Experiment gives unstrained AgInSe2 (I-42d) a band gap of 1.19 eV (optical transmission edge). DFT (PBEsol) predicts that AgInSe₂ (R3̄m, No. 166) (+2.4% shear strain between [0001] and [11-20]) has a calculated energy band gap of 0.00 eV.

PBE0 gives AgAuPbO₂ (C2/c, No. 15) a calculated energy band gap of 2.36 eV.

DFT (r2SCAN) predicts that Hf₄ZrN₄ (I4/m, No. 87) (-1% biaxial strain in the (001) plane) has a calculated energy band gap of 0.00 eV.

rev-vdW-DF2 predicts that HfVPt₂Se₈ (P2/m, No. 10) (spins ferromagnetic) has a calculated energy band gap of 0.00 eV.